{"formula": "α-gallium(III) oxide", "sg": "R-3c, No. 167", "case": "at 3 GPa", "lab value": "Ga2O3 (C2/m) at ambient pressure: volume 10.44 Å³/atom (273 K, diffraction)", "xc": "DFT-PBE", "atomic volume [Å3/atom]": 10.1}
{"formula": "hexagonal lanthanum chloride", "case": "-1.5% biaxial strain in the (0001) plane", "xc": "DFT-PBEsol", "atomic volume [Å3/atom]": 25.3}
{"formula": "tetragonal Si4VW", "sg": "P4/mmm, No. 123", "xc": "DFT-PBEsol", "atomic volume [Å3/atom]": 12.9}
{"formula": "dhcp lanthanum", "sg": "P63/mmc, No. 194", "lab value": "volume 37.42 Å³/atom (diffraction)", "xc": "DFT-PBEsol", "atomic volume [Å3/atom]": 34.4}
{"formula": "cubic ordered GaSb0.75P0.25", "sg": "P-43m, No. 215", "xc": "PET-OMAD-S (machine-learned potential)", "atomic volume [Å3/atom]": 26.2}
{"formula": "L10 AuPd", "sg": "P4/mmm, No. 123", "xc": "DFT-r2SCAN", "atomic volume [Å3/atom]": 16.2}
{"formula": "cubic copper(I) oxide", "sg": "Pn-3m, No. 224", "case": "at 4 GPa", "lab value": "Cu2O (Pn-3m) at ambient pressure: volume 12.96 Å³/atom (diffraction)", "xc": "TPSS", "atomic volume [Å3/atom]": 12.7}
{"formula": "bcc tantalum", "case": "+1% biaxial strain in the (001) plane", "lab value": "unstrained Ta (Im-3m): volume 18.06 Å³/atom (diffraction)", "xc": "DFT-PBE", "atomic volume [Å3/atom]": 18.4}
{"formula": "beta-LiAl", "sg": "Fd-3m", "case": "-3% uniaxial strain along [111]", "xc": "PBE+D4", "atomic volume [Å3/atom]": 15.2}
{"formula": "rhombohedral carbon", "sg": "R-3m, No. 166", "case": "+2.4% biaxial strain in the (0001) plane", "lab value": "unstrained C (Fd-3m): volume 5.67 Å³/atom (323 K, diffraction)", "xc": "rev-vdW-DF2", "atomic volume [Å3/atom]": 9.4}
{"formula": "cubic Bi3La", "sg": "Pm-3m, No. 221", "xc": "DFT-PBEsol", "atomic volume [Å3/atom]": 30.1}
{"formula": "cubic AuCaSb", "sg": "F-43m, No. 216", "lab value": "AuCaSb (P63/mmc): volume 23.85 Å³/atom (diffraction)", "xc": "DFT (LDA)", "atomic volume [Å3/atom]": 24.2}